| formula | symmetry | method | remark | result | experiment |
|---|---|---|---|---|---|
| C8H2O3Br2 | No. 2 | r2SCAN+rVV10 | - | ΔH_f -0.3 eV per atom | - |
| Y2Pd2Sn | Immm | r2SCAN | - | plasma energy 3.10 eV; root mean square (RMS) electron velocity on the Fermi surface 4.77 ×10⁵ m/s; ρλ 26.2 ×10⁻¹⁶ Ω m²; smallest intraband plasma frequency 2.16 eV; maximum Drude plasma frequency 3.64 eV; resistivity × MFP along the best axis 19.2 ×10⁻¹⁶ Ω m² | - |
| Cu3Au4Zn2 | C2/m | r2SCAN | metallic, and in good metals electrons carry most of the heat | K/G 3.96; P-wave velocity V_P 3.78 km s⁻¹; transverse elastic wave velocity v_t 1.64 km s⁻¹; average elastic wave velocity v_m 1.85 km s⁻¹; Debye temperature (Θ_D) 225 K; κ_ph,min 0.66 W/m-K | - |
| Sr2MnZrSe5 | Cmc21 | r2SCAN+rVV10 | - | bulk modulus 43 GPa | - |
| AlGaCu2Ni2Ti2 | No. 115 | r2SCAN | - | elastic constant C11 285 GPa; elastic constant C12 67.7 GPa; elastic constant C13 148 GPa; elastic constant C33 205 GPa; elastic constant C44 109 GPa; elastic constant C66 29.0 GPa | - |
| Pd3Co | No. 139 | r2SCAN | - | width of the hyperbolic frequency range 0.00 eV; average interband contribution to Im(ε) in the 800–2500 nm range 48 | - |
| Sc2Hf3Co2 | C2/m | r2SCAN | - | elastic constant C11 153 GPa; elastic constant C12 65.6 GPa; elastic constant C13 71.9 GPa; elastic constant C22 168 GPa; elastic constant C23 67.8 GPa; elastic constant C33 159 GPa | - |
| ZrS2 (zirconium(IV) sulfide) | No. 166 | HSE06 | - | computed minimum vertical gap between the valence and conduction bands 2.43 eV; computed E_g (with SOC) 1.63 eV | ZrS2 (phase not stated): band gap 1.68 eV (indirect) |
| C15H11BF2N2 | No. 15 | r2SCAN+rVV10 | - | mean Bader atomic volume of carbon 11.0 Å^3; mean Bader atomic volume of hydrogen 6.4 Å^3; mean Bader atomic volume of boron 1.2 Å^3; mean Bader atomic volume of nitrogen 12.5 Å^3; mean Bader atomic volume of fluorine 17.3 Å^3 | - |
| RaSr2Po3 | P-3m1 | r2SCAN + SOC | - | spin-orbit-induced spin splitting in the valence band 0.00 meV; VB spin-splitting coefficient α 0.00 eV Å; magnitude of the conduction-band spin splitting 0.00 meV; conduction-band spin-splitting coefficient α 0.00 eV Å | - |
| IrBaAsF | No. 129 | r2SCAN | - | ΔH_f -2.0 eV per atom | - |
| InGa2SnS6 | C2/c | r2SCAN | - | mean Bader atomic volume of indium 15.5 Å^3; mean Bader atomic volume of gallium 12.8 Å^3; mean Bader atomic volume of tin 17.9 Å^3; mean Bader atomic volume of sulfur 27.4 Å^3 | - |
| AlNbHf10Sb4 | No. 97 | r2SCAN | - | plasma energy 2.46 eV; root mean square (RMS) electron velocity on the Fermi surface 2.57 ×10⁵ m/s; ρλ 21.9 ×10⁻¹⁶ Ω m²; smallest intraband plasma frequency 1.92 eV; maximum Drude plasma frequency 3.28 eV; resistivity × MFP along the best axis 13.5 ×10⁻¹⁶ Ω m² | - |
| Rb4Cu2BiAs | Amm2 | r2SCAN+rVV10 | - | conduction-band density-of-states effective mass 0.28 m0; N_C (300 K) 3.8e+18 per cm³; energy separation between the two lowest conduction bands 0.36 eV; hole effective mass 1.2 m0; effective hole mass for density of states calculations 3.3 m0; valence band effective density of states N_v at 300 K 1.5e+20 per cm³ | - |
| Ti2NbP2 | P4/mbm | r2SCAN | - | interband imaginary permittivity ε″ at 0.5 eV 88; interband imaginary permittivity ε″ at 0.75 eV 48; interband imaginary permittivity ε″ at 1 eV 41; interband imaginary permittivity ε″ at 1.25 eV 37; interband imaginary permittivity ε″ at 1.5 eV 25; interband imaginary permittivity ε″ at 2 eV 17 | - |
| VO(AsO4) | Pnma | r2SCAN + SOC | - | spin-orbit-induced spin splitting in the valence band 0.00 meV; VB spin-splitting coefficient α 0.00 eV Å; magnitude of the conduction-band spin splitting 0.00 meV; conduction-band spin-splitting coefficient α 0.00 eV Å | - |
| Fe2(PO4)Cl | C2/c | r2SCAN+U | - | cell volume per atom 14 Å^3/atom | volume 13.54 Å³/atom (diffraction) |
| Am3Fr2O6 | No. 12 | r2SCAN | - | cell volume per atom 22 Å^3/atom | - |
| Mg5Ca | No. 191 | r2SCAN | - | shear modulus of elasticity 24.2 GPa; modulus of elasticity 58.4 GPa; Poisson ratio 0.21; ρ_calc 1.68 g/cm³; B 33.2 GPa; universal elastic anisotropy index 0.15 | - |
| Ti2Co2Au | P4/mbm | r2SCAN | - | electric field gradient V_zz at Ti 3.04 ×10²¹ V/m²; quadrupole asymmetry parameter for titanium 0.15; magnitude of the Ti quadrupole coupling constant 18.2 MHz; highest-frequency Ti NQR line 3.89 MHz; electric field gradient V_zz at Co 5.29 ×10²¹ V/m²; quadrupole asymmetry parameter for cobalt 0.02 | - |
| HgTlO | No. 12 | r2SCAN+rVV10 | - | O 2p electron count per atom (filled states) 5.0; occupied O 2p band center relative to the valence band maximum -2.97 eV | - |
| ordered HfSb0.5As0.5 | No. 160 | r2SCAN | - | first-neighbor distance r(Hf–As) 2.64 angstrom; first-neighbor distance r(Hf–Sb) 2.92 angstrom | - |
| Fe2Ni9Ga | P4/mmm | r2SCAN | - | unscreened intraband plasma energy 4.99 eV; lowest bare plasma energy over all polarisations 4.69 eV; lowest-energy plasmon 12.02 eV; localized surface plasmon resonance quality factor −ε_1/ε_2 at 633 nm 0.48; opaque-surface solar absorptance α_sol 32 %; visible transmittance T_vis at a film thickness of 10 nm 16 % | - |
| CaGa4Se7 | Pmn21 | r2SCAN+rVV10 | - | elastic constant C11 49.1 GPa; elastic constant C12 15.8 GPa; elastic constant C13 7.8 GPa; elastic constant C22 58.9 GPa; elastic constant C23 2.5 GPa; elastic constant C33 54.2 GPa | - |